Calculated properties

Crystal, Symmetry, Case, Theory, Remark, Result, measured
fluorite-type CoSi2, Fm-3m, +1% biaxial strain in the (001) plane, PET-OMAD-S (machine-learned potential), -, V/N 13 Å³/atom, unstrained CoSi2 (Fm-3m): volume = 12.87 Å³/atom (diffraction)
Cd2Si, Fm-3m, -, vdW-DF-C09, -, K_0 66 GPa, -
cubic Sc₆SiGeC₂, "Fm-3m, cubic", -, PBEsol, -, formation energy per atom -0.8 eV atom⁻¹, -
tetragonal Ag₂MgSiTe₄, "I-42m, tetragonal", "-3% (100) biaxial strain, out-of-plane dimension fixed", MACE-MPA-0 (machine-learned potential), -, E_strained − E_unstrained 15.35 meV/atom; direction-averaged in-plane stress σ_ip (positive for tension) -2.718 GPa, -
tetragonal AlCuBe₂S₄, "I-42m, tetragonal", -, HSE06, -, calculated direct band gap 3.497 eV, -
tetragonal ordered Hf₀.₅Ti₀.₅Au, "P4mm, tetragonal", at 7.5 GPa, r²SCAN, -, volumetric strain -4.335 %, -
Cd3AlGa2Sb3Te3, Cm, -, PBEsol, doubtful: the gap is so narrow that the bands may be inverted, hole effective mass (harmonic mean over directions) 0.059 m_e, -
monoclinic BiYNa₂Te₄, "P2/m, monoclinic", -, mBJ, -, hole effective mass (harmonic mean over directions) 0.453 m_e, -